First-principles data

SiH$_2$ (space group Pnma)
functional: evGW0 from PBE
minimum vertical QP gap in eigenvalue-only self-consistent GW with fixed W (evGW0): 4.87 eV

o-LiBH$_4$
functional: evGW0 from r2SCAN
minimum vertical QP gap in eigenvalue-only self-consistent GW with fixed W (evGW0): 10.99 eV

NaSrBrCl$_2$ (space group P6$_3$mc)
functional: evGW0 from r2SCAN
minimum vertical QP gap in eigenvalue-only self-consistent GW with fixed W (evGW0): 7.98 eV

rock-salt BaO
functional: evGW0 from r2SCAN
minimum vertical QP gap in eigenvalue-only self-consistent GW with fixed W (evGW0): 4.06 eV
expt.: smallest direct gap 3.98 eV (NaCl type, single crystal, 2 K, direct gap at X point)

NaBr$_2$(ClO$_2$) (space group C2)
functional: evGW0 from PBE
minimum vertical QP gap in eigenvalue-only self-consistent GW with fixed W (evGW0): 3.90 eV

B2 TlCl
functional: evGW0 from PBE
minimum vertical QP gap in eigenvalue-only self-consistent GW with fixed W (evGW0): 3.66 eV
expt.: smallest direct gap 3.41 eV (CsCl structure, 4.2 K, X6+ to X6-)

BaCaPCl (space group R3m)
functional: evGW0 from r2SCAN
minimum vertical QP gap in eigenvalue-only self-consistent GW with fixed W (evGW0): 2.92 eV

Sr2Sb2O2Se3 (space group C2/m)
functional: evGW0 from r2SCAN
minimum vertical QP gap in eigenvalue-only self-consistent GW with fixed W (evGW0): 1.54 eV
expt.: Sr2Sb2O2Se3 (P21/c): band gap 1.72 eV (powder, diffuse reflectance)

orthorhombic MgGeN$_2$ (space group Pna2$_1$)
functional: evGW0 from r2SCAN
minimum vertical QP gap in eigenvalue-only self-consistent GW with fixed W (evGW0): 4.87 eV
expt.: MgGeN2 (Pna21): band gap 4.28 eV (film, optical transmittance)